Q: What does r²SCAN give for Ge substituting for Si in SrRhCoSi2 (I-4m2) (1 in 10)?
A: The lattice constant a is 4.028 Å, the lattice constant c is 10.71 Å, the mean distance from the doped site to its 4 nearest neighbours is 2.411 Å and the change in volume per atom is 0.667 %.

Q: What does r²SCAN give for Fe substituting for Mn in tetragonal YMn4Al8 (I4/mmm) (doped with 12.5% iron) (remark: doubtful: the cells may be in different spin or electronic states, so their differences needn't come from the stated change)?
A: The mean distance from the doped site to its 10 nearest neighbours is 2.589 Å.

Task: estimate the r²SCAN result for the rhombohedral MgHg2Zn2Te5(11-20) surface (R3m) (4.5 Å thick layer).
Answer: calculated band gap 2.18 eV

Q: What does revM06 give for V substituting for Zn in ZnTe (F-43m) (12.5% V) (remark: doubtful)?
A: The calculated widest gap near the Fermi level is 2.348 eV and the calculated gap between filled and empty levels is 2.348 eV.
In experiments on undoped ZnTe (cubic, F-43m), the band gap is 2.25 eV (300 K).

Task: estimate the r²SCAN result for B substituting for C in hexagonal Ti4C2PSe (P-6m2) (sublattice concentration 1/8).
Answer: lattice constant a 3.239 Å, lattice constant c 11.54 Å, mean distance from the doped site to its 6 nearest neighbours 2.223 Å and change in volume per atom 0.824 %

Task: estimate the r²SCAN result for Sb substituting for Te in orthorhombic InBiTe (Pnma) (sublattice concentration 1/8).
Answer: lattice constant a 17.29 Å, lattice constant b 4.441 Å, lattice constant c 5.622 Å, mean distance from the doped site to its 3 nearest neighbours 2.836 Å and change in volume per atom -0.945 %

Q: What does optB86b-vdW give for the trigonal La2Pd6Sn(10-11) surface (P-3m1) (7.7 Å thick layer)?
A: The work function is 3.12 eV.

Q: What does HSE06 give for a (110) film of BaCaZn (about 11 Å thick, with Sr for the outermost Ba)?
A: The calculated band gap is 0.00 eV.

Task: estimate the LDA result for the monoclinic BiGaSe3(010) surface (P21/m) (11.7 Å thick layer) (remark: doubtful: the cells may differ in a second way, such as a distortion that only some of them made, so their differences needn't come from the stated change).
Answer: calculated smallest direct gap 1.174 eV

Q: What does GGA-PBEsol give for tetragonal YTaAl (P4/nmm)?
A: The bulk modulus is 87 GPa.

Q: What does rev-vdW-DF2 give for N substituting for O (site 1 of 6) in monoclinic ordered W0.5Mo0.5O3 (Pm) (sublattice concentration 1/24) (remark: doubtful)?
A: The net spin moment of the cell is 1 μB and the largest spin moment on one atom is 0.498 μB.

Q: What does r2SCAN+rVV10 give for cubic HfPdZn2 (F-43m)?
A: The density of states within about 0.2 eV of the Fermi level is 0.376 states/eV per atom and the mean Fermi velocity is 5.161 10⁵ m/s.

Task: estimate the PET-OMat-S (machine-learned potential) result for monoclinic Sr4Sn2SbP3 (Cm).
Answer: volume 29.9 Å³/atom

Q: What does vdW-DF-cx give for Lu substituting for Y (7-fold site) in rhombohedral Y4Ir2Pd (R-3m) (sublattice concentration 1/16)?
A: The density of states within about 0.4 eV of the Fermi level is 0.521 states/eV per atom.

Q: What does LDA give for B substituting for Ga (site 2 of 2) in gamma-GaSe (R3m) (1 in 14)?
A: The calculated widest gap near the Fermi level is 0.906 eV and the calculated gap between filled and empty levels is 0.906 eV.
In experiments on undoped GaSe (R3m), the band gap is 2.0 eV.

Q: What does rSCAN give for Ge substituting for Al (site 3 of 3) in CuAl5 (P-3m1) (1 in 20)?
A: The density of states within about 0.4 eV of the Fermi level is 0.365 states/eV per atom.

Task: estimate the HSE06 result for the hexagonal La6AlSb2(10-10) surface (P-62m) (22.0 Å thick layer).
Answer: density of states within about 0.2 eV of the Fermi level 1.077 states/eV per atom

Task: estimate the HISS+SOC result for the hexagonal Mg3Y3Pt2Al(10-10) surface (P-62m) (12.9 Å thick layer).
Answer: work function 3.20 eV

Q: What does vdW-DF-cx give for monoclinic ScNi9In2 (C2/m)?
A: The density of states within about 0.4 eV of the Fermi level is 1.209 states/eV per atom, the spin polarisation near the Fermi level is -9.58 % and the largest spin moment on one atom is 0.151 μB.

Task: estimate the r²SCAN result for Y2Zr2BiSb (Cmcm).
Answer: formation energy -0.82 eV/atom

Task: estimate the vdW-DF3-opt2 result for Pt substituting for Pd (12-fold site) in Pd5Al2 (C2/c) (1 in 20).
Answer: density of states within about 0.4 eV of the Fermi level 0.364 states/eV per atom

Task: estimate the HISS+SOC result for the monoclinic MgHg2SeTe2(010) surface (Cm) (6.8 Å thick layer) (remark: doubtful: it includes the strain energy of another functional's geometry).
Answer: surface energy 0.25 J/m2

Q: What does GGA-PBEsol give for a neutral native vanadium interstitial in monoclinic Mn2VPO7 (Cm) (supercell size: 33 atoms)?
A: The calculated gap between filled and empty levels is 0.037 eV.

Q: What does r2SCAN+rVV10 give for the orthorhombic ordered AlP0.6Sb0.4(100) surface (Imm2) (8.1 Å thick layer)?
A: The ionization energy is 5.62 eV.